PBEsol predicts that Ca2AlBiO6 (R3) has an elastic constant C33 of 180.5 GPa, an elastic constant C44 of 58.38 GPa, a Poisson's ratio (Hill average) of 0.301, a longitudinal speed of sound in a polycrystal of 6.215 km/s, a transverse speed of sound in a polycrystal of 3.316 km/s and an elastic Debye temperature of 472.6 K.
TPSS predicts that Au<sub>2</sub>Ti (I4/mmm, #139) has a density of states within about 0.2 eV of the Fermi level of 0.534 states/eV per atom, a mean Fermi velocity of 2.583 10⁵ m/s, a spin polarisation near the Fermi level of 42.61 % and a largest spin moment on one atom of 0.324 μB.
PBEsol predicts that w-boron nitride (shear strain of +1.12% between the [1-100] and [11-20] directions) has a lowest optical phonon at the zone centre (negative if imaginary) of 468.0 cm⁻¹, a mean electronic relative permittivity of 4.646 and a long-wavelength refractive index (mean over directions) of 2.155. Experimentally, unstrained BN (4-coordinated) has a refractive index of 2.117 (at 589 nm). Experimentally, unstrained BN (F-43m) has an electronic permittivity of 4.46.
PBEsol predicts that Cr<sub>6</sub>S (P-31m, #162) has a volume of 11.9 Å³ per atom.
r2SCAN predicts that WTi2S2Se4 (Cm) has a theoretical band gap of 0.00 eV.
PBEsol predicts that Al<sub>2</sub>CuPt (Cmme, #67) (remark: without LO-TO splitting) has a highest zone-center phonon of 407 cm⁻¹.
CAM-B3LYP gives LiNaO<sub>2</sub> (P-6m2, #187) (remark: doubtful: the cell and its end members may not have kept one structure) an energy of mixing from LiO and NaO in the P-6m2 structure of 192.4 meV/atom.
PET-OMAD-S (machine-learned potential) predicts that Hf3ZrGe4 (Cm) has a shear modulus (Hill average) of 62.03 GPa, a Young's modulus (Hill average) of 159.7 GPa, a highest zone-centre vibration of the computed cell of 254.0 cm⁻¹, an energy of mixing from ZrGe and HfGe in the Cmcm structure of -0.456 meV/atom, a Poisson's ratio (Hill average) of 0.287 and a longitudinal speed of sound in a polycrystal of 4.432 km/s.
mBEEF predicts that GaPdLaCa (F-43m, #216) has a volume of 24.6 Å³ per atom.
HSE06 gives W2MnSe4Te2 (P3m1) (remark: not the ground state) a theoretical band gap of 0.00 eV.
GFN1-xTB (tight binding) gives HfV3C4 (Pm-3m) a shear modulus (Hill average) of 113.3 GPa, a Young's modulus (Hill average) of 291.7 GPa, an elastic constant C11 of 493.8 GPa, an elastic constant C12 of 95.65 GPa, an elastic constant C44 of 76.28 GPa and a Poisson's ratio (Hill average) of 0.287.
PBEsol gives CdPtY<sub>2</sub> (Fm-3m, #225) a theoretical band gap of 0.00 eV.
HSE06 predicts that ZnHg<sub>2</sub>SeTe<sub>2</sub> (Imm2, #44) has an electron effective mass of 0.04 electron masses.
sX-LDA gives Cd<sub>2</sub>K<sub>2</sub>OSe<sub>2</sub> (C2/m, #12) a theoretical smallest direct gap of 2.132 eV.
PET-OMat-S (machine-learned potential) predicts that Zn<sub>3</sub>CdSeTe<sub>3</sub> (Pmm2, #25) has a volume of 29.6 Å³ per atom.
PBEsol gives CO<sub>2</sub> (carbon dioxide) (C2, #5) (-1% biaxial strain parallel to (001)) a static dielectric constant of 5.5. In experiments on unstrained CO2 (Pa-3), the static permittivity is 2.12 (polycrystal, 96% dense, time-domain reflectometry).
HSEsol gives AgInSe2 (R-3m) (-1.5% uniaxial strain along [1-100]) a volume of 21.7 Å³ per atom. When unstrained AgInSe2 (I-42d) is measured, the volume is 27.00 Å³/atom (diffraction).
rigid-ion Morse (force field) predicts that NiGeO<sub>3</sub> (R3c, #161) (remark: not the ground state) has a shear modulus (Hill average) of 124.7 GPa, a Young's modulus (Hill average) of 318.3 GPa, an elastic constant C11 of 423.3 GPa, an elastic constant C12 of 157.7 GPa, an elastic constant C13 of 142.2 GPa and an elastic constant C33 of 401.7 GPa.
MACE-MPA-0 (machine-learned potential) predicts that TiTaSi2 (Immm) has a shear modulus (Hill average) of 65.34 GPa, a Young's modulus (Hill average) of 173.1 GPa, a Poisson's ratio (Hill average) of 0.325, a longitudinal speed of sound in a polycrystal of 5.668 km/s, a transverse speed of sound in a polycrystal of 2.888 km/s and an elastic Debye temperature of 389.8 K.
r2SCAN predicts that Sc<sub>3</sub>Na<sub>2</sub>RbTe<sub>6</sub> (Cm, #8) has a formation energy of -1.41 eV per atom.
HSE06 predicts that FeCu2Al4 (I4/mmm) has a formation energy of -0.06 eV per atom.
HSE06 predicts that Ta2WAl3 (R-3m) (remark: without LO-TO splitting) has a highest zone-center phonon of 572 cm⁻¹.
MACE-MPA-0 (machine-learned potential) predicts that Rh<sub>4</sub>Nb<sub>4</sub>SbP<sub>3</sub> (P-43m, #215) has a longitudinal speed of sound in a polycrystal of 5.030 km/s, a transverse speed of sound in a polycrystal of 1.367 km/s and an elastic Debye temperature of 177.6 K.
CHGNet 0.3.0 (machine-learned potential) gives CdIr2Sn2 (P-3m1) (+1% biaxial strain in the (0001) plane) (remark: without LO-TO splitting) a highest zone-center phonon of 109 cm⁻¹.